Simulation summary

- Co7Zn [P-6m2]: r2SCAN formation energy 0.05 eV per atom
- Nb3AlC2 [P63/mmc]: r2SCAN shear strain at the peak stress 12 %, ideal shear strength of the (001) planes along a 14.63 GPa
- defect chalcopyrite CdGa2S4: r²SCAN+rVV10 volume 22.4 Å³ per atom [lab value: volume 22.37 Å³/atom (diffraction)]
- LiNi3AlO5 [C2/m]: HSE06 formation energy -2.00 eV per atom